Computed values

trigonal ordered W0.5Mo0.5S1.5Se0.5 in P3m1, -4.5% biaxial strain in the (0001) plane by GFN1-xTB (tight binding) (remark: doubtful: it relaxed to a cell whose proportions differ from the given one's by over 8%) => calculated smallest valence-to-conduction band gap at the same k-point 1.414 eV
orthorhombic barium diiodide in Pnma, +2.25% uniaxial strain along [100] by GW (G0W0 from PBEsol) => calculated smallest valence-to-conduction band gap at the same k-point 5.022 eV
Zn5S4Se in R3m, -1.5% uniaxial strain along [11-20] by PBE+D3(BJ) => calculated smallest valence-to-conduction band gap at the same k-point 1.654 eV
orthorhombic calcium hafnium oxide in Pnma, +1.5% biaxial strain in the (100) plane by GGA-PBE => calculated smallest valence-to-conduction band gap at the same k-point 4.695 eV
trigonal ordered Cd0.5Zn0.5Te in P3m1, -3% uniaxial strain along [11-20] by HSE06@PBE => calculated smallest valence-to-conduction band gap at the same k-point 1.251 eV
monoclinic La4Y2O9 in C2/m, at 15 GPa by GGA-PBE => calculated smallest valence-to-conduction band gap at the same k-point 3.952 eV
monoclinic ordered Mg0.5Cd0.5SnO2 in Pm by PBE0@PBE => calculated smallest valence-to-conduction band gap at the same k-point 2.413 eV
cubic SnHfO3 in Pm-3m by GGA-PBE => calculated smallest valence-to-conduction band gap at the same k-point 1.788 eV
rhombohedral BaAl2HfO6 in R32 by RPBE+U => calculated smallest valence-to-conduction band gap at the same k-point 3.213 eV
zinc blende yttrium(III) nitride by HSE06 hybrid DFT => calculated smallest valence-to-conduction band gap at the same k-point 3.274 eV; vs expt.: YN (Fm-3m): smallest direct gap = 1.45 eV (powder, optical absorption edge)
trigonal CsKHfF6 in P3m1, +1.2% biaxial strain in the (0001) plane by GGA-PBE => calculated smallest valence-to-conduction band gap at the same k-point 7.044 eV
AlCl3, sheet, +2% biaxial strain in its plane by HSE06@PBE => calculated smallest valence-to-conduction band gap at the same k-point 6.879 eV
rhombohedral Hf3Si3N8 in R3, on the lattice of Hf3Ge3N8 by GLLB-SC => calculated smallest valence-to-conduction band gap at the same k-point 3.919 eV
cubic PbCl2 (lead dichloride) in Fm-3m, -3% uniaxial strain along [110] by HSE06 hybrid DFT => calculated smallest valence-to-conduction band gap at the same k-point 5.198 eV; vs expt.: unstrained PbCl2 (orthorhombic, Pnma): band gap = 4.86 eV (5 K, from n=1 and n=2 excitons, assumed hydrogenic, exciton series)
orthorhombic ordered Zr0.5Ti0.5O2 in Pmma by GW (G0W0 from PBE) => calculated smallest valence-to-conduction band gap at the same k-point 3.808 eV; vs expt.: Zr0.5Ti0.5O2 (alloy, Pbcn): band gap = 3.65 eV (diffuse reflectance at room temperature)
trigonal ordered ZnS0.5Se0.5 in P3m1, -4.5% biaxial strain in the (0001) plane by GGA-PBEsol => calculated smallest valence-to-conduction band gap at the same k-point 1.220 eV
cubic ordered BaZr0.5Ti0.5O3 in Fm-3m by GW (G0W0 from PBE) => calculated smallest valence-to-conduction band gap at the same k-point 3.647 eV
hexagonal ordered W0.5Mo0.5SeTe in P-6m2, +1.5% biaxial strain in the (0001) plane by r2SCAN+D3(BJ) => calculated smallest valence-to-conduction band gap at the same k-point 0.236 eV
tetragonal Sr2ZrSnO6 in I4/m, -2% biaxial strain in the (110) plane by HSE06 hybrid DFT => calculated smallest valence-to-conduction band gap at the same k-point 6.226 eV
orthorhombic ScPb2TaO6 in Amm2, +2% biaxial strain in the (001) plane, other dimensions held by HSE03 => calculated smallest valence-to-conduction band gap at the same k-point 3.836 eV
GaAl5P3As3 in P3m1 by r2SCANh => calculated smallest valence-to-conduction band gap at the same k-point 2.516 eV
monoclinic ordered Hf0.5Zr0.5GeO4 in P2, +0.5% biaxial strain in the (100) plane by HSE06@PBE => calculated smallest valence-to-conduction band gap at the same k-point 5.489 eV
cubic perovskite caesium lead fluoride, +1.5% biaxial strain in the (001) plane, other dimensions held by GGA-PBEsol => calculated smallest valence-to-conduction band gap at the same k-point 2.619 eV
YNbO4 in P-4m2 by GGA-PBEsol => calculated smallest valence-to-conduction band gap at the same k-point 2.113 eV; vs expt.: YNbO4 (monoclinic fergusonite, C2/c): band gap = 4.55 eV (powder, UV-vis diffuse reflectance)
monoclinic ordered Mg0.2Zn0.8O in C2/m, -1% biaxial strain in the (001) plane by r2SCAN0 => calculated smallest valence-to-conduction band gap at the same k-point 4.814 eV; vs expt.: Mg0.2Zn0.8O (alloy, Fm-3m): smallest direct gap = 4.73 eV (film, abstract says band gap)
orthorhombic GaAl2P3 in Imm2 by HSE06@PBE => calculated smallest valence-to-conduction band gap at the same k-point 2.659 eV
hexagonal WSi2 in P6222 by HSE06 hybrid DFT => calculated smallest valence-to-conduction band gap at the same k-point 1.202 eV
SnSSe, ultrathin sheet, +0.75% uniaxial strain in its plane, at right angles to a shortest lattice vector by HSE06@PBE => calculated smallest valence-to-conduction band gap at the same k-point 1.601 eV
rhombohedral ordered KTa0.5Nb0.5O3 in R3m by PBE0@PBE => calculated smallest valence-to-conduction band gap at the same k-point 4.760 eV
SnGe3Se4 in Pm, +1% uniaxial strain along [100] by GW (G0W0 from PBEsol) => calculated smallest valence-to-conduction band gap at the same k-point 1.164 eV
rhombohedral Bi2S3 (bismuth trisulfide) in R-3m, +1% uniaxial strain along [11-20] by PBEsol+D3(BJ) => calculated smallest valence-to-conduction band gap at the same k-point 0.236 eV; vs expt.: Bi2S3 (Pnma): smallest direct gap = 1.7 eV (electrodeposited film)
monoclinic ordered Ga0.75Al0.25As in Pm, +1% biaxial strain in the (001) plane by HSE06@PBE => calculated smallest valence-to-conduction band gap at the same k-point 1.355 eV; vs expt.: Ga0.75Al0.25As (alloy, F-43m): band gap = 1.81 eV (film, 300 K, direct, reflectivity)